Simulation summary

We ran r2SCAN on Fe3Rh2Ir3 [P4/mmm] and found that its maximum atomic magnetic moment μ_max is 3.28 μB, its magnetisation μ_0M is 0.00 T, its spin polarization ratio at the Fermi energy (absolute value) is 0.00 % and its energetic preference for ferromagnetism over the lowest-lying alternative ordering is -84 meV per magnetic atom.
We ran r2SCANh on Li3MnAl3O8 [R-3m] and found that its maximum atomic magnetic moment μ_max is 2.57 μB, its magnetisation μ_0M is 0.00 T and its energetic preference for ferromagnetism over the lowest-lying alternative ordering is -3 meV per magnetic atom.
When Fe2VGe [No. 225] is calculated with r2SCAN, the maximum atomic magnetic moment μ_max is 1.81 μB, the magnetisation μ_0M is 0.00 T and the spin polarization ratio at the Fermi energy (absolute value) is 0.00 %.
We ran r2SCAN+U on Tl2Pb2VO5 [No. 11] (remark: the magnetic order is undecided) and found that its maximum atomic magnetic moment μ_max is 0.75 μB, its magnetisation μ_0M is 0.04 T and its energetic preference for ferromagnetism over the lowest-lying alternative ordering is 0.0 meV per magnetic atom.
When Co4NiBe3GeSi [R3m] is calculated with r2SCAN, the maximum atomic magnetic moment μ_max is 0.86 μB, the magnetisation μ_0M is 0.00 T, the spin polarization ratio at the Fermi energy (absolute value) is 0.00 % and the energetic preference for ferromagnetism over the lowest-lying alternative ordering is -36 meV per magnetic atom.
We ran r2SCAN+U on copper oxyselenite [No. 12] and found that its maximum atomic magnetic moment μ_max is 0.69 μB, its magnetisation μ_0M is 0.00 T and its energetic preference for ferromagnetism over the lowest-lying alternative ordering is -16 meV per magnetic atom. In the lab, Cu2O(SeO3) (P213) shows a net moment of 0.143 μB/atom (at 2 K, by SQUID magnetometry, on a single crystal). In the lab, Cu2O(SeO3) (cubic chiral, P213) shows an ordered moment of 0.92 μB (for Cu, 20 K, neutron powder diffraction).
When Fe2Pd [No. 227] is calculated with r2SCAN, the maximum atomic magnetic moment μ_max is 2.91 μB, the magnetisation μ_0M is 1.77 T, the spin polarization ratio at the Fermi energy (absolute value) is 53 % and the energetic preference for ferromagnetism over the lowest-lying alternative ordering is 184 meV per magnetic atom.
We ran r2SCAN on Zr5Ga3 [No. 193] and found that its maximum atomic magnetic moment μ_max is 0.24 μB, its magnetisation μ_0M is 0.09 T, its spin polarization ratio at the Fermi energy (absolute value) is 13 % and its energetic preference for ferromagnetism over the lowest-lying alternative ordering is 5 meV per magnetic atom.